DFT results

According to DFT-r2SCAN, Mn6SmGe6 (No. 191) has a V/N of 15 Å3/atom.

At the DFT-r2SCAN level, Nb14ZnLi14O42 (No. 146) (no spin) shows a V/N of 11 Å3/atom.

At the DFT-r2SCAN level, AgPdY (No. 63) (no spin) shows a V/N of 21 Å3/atom.

According to DFT-r2SCAN, Ho2O2S (holmium oxysulfide) (No. 164) has a V/N of 16 Å3/atom.

According to DFT-r2SCAN, V3Cr3Si2 (R32) has a V/N of 12 Å3/atom.

At the DFT-r2SCAN level, Pd5CaGe2 (No. 139) shows a V/N of 16 Å3/atom.

According to DFT-r2SCAN, MnP-type iron arsenide (No. 62) has a V/N of 14 Å3/atom. Experiment gives it a volume of 13.81 Å³/atom (diffraction).

According to r2SCAN+rVV10, BiZrO4 (P-1) has a V/N of 13 Å3/atom.

At the DFT-r2SCAN level, Ti2ZrN (No. 63) (no spin) shows a V/N of 15 Å3/atom.

According to r2SCAN+rVV10, Na2Hf3Te6 (C2/m) has a V/N of 29 Å3/atom.

According to r2SCAN+rVV10, GeSe2 (Fdd2) has a V/N of 29 Å3/atom.

According to DFT-r2SCAN, AlNb2TiB8 (No. 191) has a V/N of 9 Å3/atom.

According to r2SCANh, Ca8In16O31Te (R3m) (no spin) has a V/N of 14 Å3/atom.

According to DFT-HSE06, spinel Cu2GeO4 has a V/N of 11 Å3/atom.

According to DFT-r2SCAN, Ni2Ba3O6 (No. 139) has a V/N of 15 Å3/atom.

At the DFT-HSE06 level, V9Mg7O16 (No. 2) shows a V/N of 10 Å3/atom.